Q: What does WC give for TlLi3H8N4 (I-4) (remark: doubtful: it includes the strain energy of another functional's geometry)?
A: The formation energy is -0.4 eV per atom.

Task: estimate the optB88-vdW result for hexagonal molybdenum monophosphide (uniaxial strain ε = +1.6% along [0001]).
Answer: cell volume per atom 15 A^3/atom
In the lab, unstrained MoP (P-6m2) shows a volume of 14.35 Å³/atom (diffraction).

Q: What does LDA give for MoTi3NbN5 (I4mm, tetragonal) (keeping the HfTi3NbN5 lattice)?
A: The mean density of states in a window of roughly ±0.2 eV centred on E_F is 0.513 states/eV per atom.

Task: estimate the PBE+U result for Ni2SO6 (P4_2/mnm, tetragonal).
Answer: net magnetization 0.4 μB/atom